With DFT-PBEsol, we obtain for CsSr2O6I (R-3) (remark: doubtful) a hole mass (harmonic mean over directions) of 3.165 m_e. With r2SCAN+rVV10, we obtain for D022-Mn3Ga (I4/mmm) (+2% uniaxial strain along [001], other dimensions held) a net magnetic moment of 0.50 μB/atom. In the lab, unstrained Mn3Ga (D022, I4/mmm) shows a saturation moment per atom of 0.26 μB. With hybrid DFT (HSE06), we obtain for As2In5Sb3 (R3m, no. 160) (remark: doubtful: it includes the strain energy of another functional's geometry) a formation energy of -0.25 eV/atom. With hybrid DFT (HSE06), we obtain for CsCdAs (P4/nmm) a theoretical smallest direct gap of 0.938 eV. Calculations on Al3GaW8 (Immm, no. 71) with DFT-PBEsol yield a bulk modulus of 229 GPa. With vdW-DF2, we obtain for SeSr2Te (P4/mmm, no. 123) a theoretical smallest direct gap of 2.081 eV. With hybrid DFT (HSE06), we obtain for InAl3P3As (Pmm2) (on the lattice of GaAl3P3As) a theoretical band gap of 1.95 eV. Calculations on CGeSi6 (P3m1, no. 156) with DFT (r2SCAN) (remark: without LO-TO splitting) yield a highest zone-center phonon frequency of 720 cm-1. Calculations on NbO5V (Pnma, no. 62) with PET-OMAD-S (machine-learned potential) yield a volume of 16.5 Å³/atom. Calculations on NaAsS2 (C2/c) with DFT (r2SCAN) yield a lowest optical phonon at the zone centre (negative if imaginary) of 39.18 cm⁻¹, a mean electronic relative permittivity of 6.480 and a long-wavelength refractive index (mean over directions) of 2.546. Calculations on SrZn2In (F-43m) with vdW-DF3-opt2 yield a lowest optical phonon at the zone centre (negative if imaginary) of 71.85 cm⁻¹. With DFT (r2SCAN), we obtain for A15 GeV3 (Pm-3n, no. 223) a density of states within about 0.4 eV of the Fermi level of 1.200 states/eV per atom and a highest zone-centre vibration of the computed cell of 278.6 cm⁻¹. Calculations on F8InPd2 (C2/m, no. 12) with DFT (r2SCAN) yield a density of states within about 0.4 eV of the Fermi level of 0.217 states/eV per atom. Calculations on CaMgBiI (R-3m) with DFT (LDA) yield a formation energy of -1.10 eV/atom. With DFT (r2SCAN), we obtain for AlAs2B2Sb (Imm2, no. 44) a density of states within about 0.2 eV of the Fermi level of 0.085 states/eV per atom. With HISS, we obtain for B19′ NiTi (-2% uniaxial strain along [100]) a density of states within about 0.2 eV of the Fermi level of 0.216 states/eV per atom, a mean Fermi velocity of 4.372 10⁵ m/s, an energy relative to the unstrained cell of 3.177 meV/atom and a uniaxial stress, positive in tension of -4.240 GPa. Calculations on Cd2HgZnTeSe2S (Pm) with DFT-PBEsol yield a transverse speed of sound in a polycrystal of 1.672 km/s and an elastic Debye temperature of 186.3 K. With PET-OMAD-S (machine-learned potential), we obtain for HgK2Se4Sn (I-42m, no. 121) a volume of 27.8 Å³/atom. Experiment gives HgK2Se4Sn (I-42m) a volume of 28.27 Å³/atom (diffraction). Calculations on NaO3 (P2_1, no. 4) (-0.5% uniaxial strain along [001]) with DFT-PBEsol (remark: without LO-TO splitting) yield a highest zone-center phonon frequency of 1066 cm-1. Calculations on NbNi2 (Fd-3m, no. 227) with WC yield a density of states within about 0.2 eV of the Fermi level of 1.712 states/eV per atom. With HISS, we obtain for Au2GeMnS4 (I-4, no. 82) a net magnetic moment of 0.00 μB/atom. Calculations on ScHfS (P4/nmm) with DFT (r2SCAN) yield a density of states within about 0.2 eV of the Fermi level of 0.662 states/eV per atom, a Drude plasma energy (mean over directions) of 3.665 eV, a Drude plasma energy (in the basal plane) of 4.100 eV, a Drude plasma energy (along c) of 2.586 eV, a resistivity times mean free path, ρλ (mean over directions) of 15.63 10⁻¹⁶ Ω m² and a resistivity times mean free path, ρλ (in the basal plane) of 13.12 10⁻¹⁶ Ω m². Calculations on VCo3S4 (P-43m) with DFT (LDA) yield a bulk modulus of 79 GPa. With DFT (r2SCAN), we obtain for AlLaS2 (Pmn2_1, no. 31) a highest zone-centre vibration of the computed cell of 418.9 cm⁻¹.